Calculated properties

* Mo2SeTe3 in P3m1: rev-vdW-DF2 a-axis length 3.476 Å, c-axis lattice parameter 13.79 Å, theoretical density 7.522 g/cm³, average nearest-neighbor distance ⟨d_NN⟩ 2.672 Å, minimum first-shell distance around Te 2.720 Å, largest Te–ligand distance in the first coordination shell 2.731 Å
* antifluorite magnesium stannide: PBEsol DOS within ~0.2 eV of E_F 0.070 states/eV per atom
* hcp vanadium: AM05 DOS within ~0.2 eV of E_F 1.693 states/eV per atom
* ZrCoP in F-43m: WC hole effective mass (harmonic mean over directions) 1.212 m_e, shear modulus (VRH average) 89.53 GPa, E_VRH 230.8 GPa, elastic stiffness coefficient c11 317.1 GPa, elastic stiffness coefficient c12 115.1 GPa
* cobalt in Fm-3m: r²SCAN+rVV10 volume 10.7 Å^3/atom; vs measured: volume = 11.17 Å³/atom (diffraction)
* ordered GaP0.5As0.5 in R3m, keeping the In2PAs lattice: LDA (remark: without LO-TO splitting) maximum zone-center phonon frequency (no LO-TO splitting) 272 cm⁻¹
* titanium monosilicide in R-3m: PBE volume 15.1 Å^3/atom
* lithium zinc antimonide in P63mc, +2.4% [010] uniaxial strain: LDA (remark: doubtful: the gap is so narrow that the bands may be inverted) conduction-band effective mass 0.14 m_e
* Pb2Ge5Si5 in P3m1: MACE-MPA-0 (machine-learned potential) minimum optical phonon frequency ω_min at the Γ point (imaginary modes negative) 27.11 cm⁻¹
* GeSnO4 in Cmmm: LDA minimum optical phonon frequency ω_min at the Γ point (imaginary modes negative) 120.2 cm⁻¹
* In2PI in P-6m2: rev-vdW-DF2 volume 38.0 Å^3/atom
* PbZnS2 in P3m1: PBEsol volume 25.4 Å^3/atom
* CuInO2 in Pna21: PBE+D4 (remark: doubtful: it includes the strain energy of another functional's geometry) E_form -0.84 eV/atom
* WSiC2 in P3m1: r²SCAN DOS within ~0.4 eV of E_F 0.311 states/eV per atom
* K2SeBr6 in Fm-3m, -2% uniaxial strain along [111]: PBE+D3 (remark: doubtful) conduction-band effective mass 0.35 m_e
* Mo2GaC MAX phase in P63/mmc, +1.5% isotropic strain within the (0001) plane: PET-OMat-S (machine-learned potential) energy relative to the unstrained structure 4.545 meV per atom, ⟨σ_∥⟩ (tension positive) 3.451 GPa
* Hg2Cd3S4Se in R3m, keeping the Hg2Zn3S4Se lattice: PBEsol average nearest-neighbor distance ⟨d_NN⟩ 2.416 Å, average of the 4 shortest interatomic distances from the Cd site 2.419 Å
* CsBiF4 in R-3m, +1.5% shear deformation between [0001] and [1-100]: HSE06@PBE computed band gap E_g 6.05 eV
* ordered W0.5Mo0.5 in Cmme, +3% isotropic strain within the (100) plane: r²SCAN volume 16.5 Å^3/atom
* ordered Sn0.25Si0.75C in P3m1: GW (G₀W₀@PBE) computed band gap E_g 1.77 eV
* FeCo3 in Pm-3m: PET-OMat-S (machine-learned potential) minimum optical phonon frequency ω_min at the Γ point (imaginary modes negative) 189.9 cm⁻¹
* SnPbSi14 in P-42m: PET-OMat-S (machine-learned potential) minimum optical phonon frequency ω_min at the Γ point (imaginary modes negative) 65.50 cm⁻¹
* ReCu in P4/mmm: PET-OMAD-S (machine-learned potential) volume 13.1 Å^3/atom
* dimolybdenum nitride in P63/mmc: PET-MAD-S 1.6 (machine-learned potential) E_form -0.42 eV/atom; vs measured: Mo2N (phase not stated): formation enthalpy = -19.5 kcal/mol (298.15 K, combustion calorimetry)